Simulation summary

formula; symmetry; case; functional; remark; result; measured
Pt3Ti; I4/mmm; -; DFT-LDA; -; mean atomic volume 14.5 A^3/atom; Pt3Ti (P-3m1): volume = 14.61 Å³/atom (diffraction)
AlPtZr; P-62m; -; HSE06 hybrid DFT; -; mean atomic volume 17.6 A^3/atom; -
PtZn2Al; Pmmn; -; r2SCAN meta-GGA; -; "λ_e-ph 0.401; electron MFP at 300 K 10.90 nm"; -
IrKTe2; P-3m1; -; DFT (PBEsol); -; effective mass of electrons 0.27 m_0; -
wurtzite-derived N2SiZn; -; +1.8% shear, axes [001] and [100]; PET-OMAD-S (machine-learned potential); -; "ΔE vs. the undeformed cell 0.895 meV atom⁻¹; shear stress 1.562 GPa"; -
Co3V2; I4/mmm; -; DFT (PBEsol); without LO-TO splitting; highest Γ-point phonon frequency 304 cm-1; -
Ti; P6/mmm; +1.5% uniaxial strain along [0001]; TASK; -; "mean density of states in a window of roughly ±0.2 eV centred on E_F 0.720 states/eV per atom; ⟨v_F⟩ 2.498 10⁵ m/s"; -
MoN; P63/mmc; +2.4% biaxial strain in the (11-20) plane; DFT (PBEsol); -; lowest optical phonon frequency at Γ (imaginary shown as negative) 96.90 cm-1; -
I2Br; C2; +1% uniaxial strain along [010]; HSE06+D3; doubtful: it relaxed to a cell whose proportions differ from the given one's by over 8%; "calculated lowest direct band-gap energy E_dir 2.564 eV; ΔE vs. the undeformed cell -0.005 meV atom⁻¹; applied uniaxial stress (σ > 0 for tension) 0.022 GPa"; -
AsNb8P7; Cmm2; +0.8% equibiaxial strain in (010); MACE-MPA-0 (machine-learned potential); -; "ΔE vs. the undeformed cell 2.071 meV atom⁻¹; mean in-plane stress σ_∥ (positive = tensile) 2.608 GPa"; -
CdNZr3; Pmmm; -; HSE06 hybrid DFT; -; bulk modulus 119 GPa; -
As4In5P; I-4m2; -; r2SCAN meta-GGA; -; ΔH_f -0.38 eV per atom; -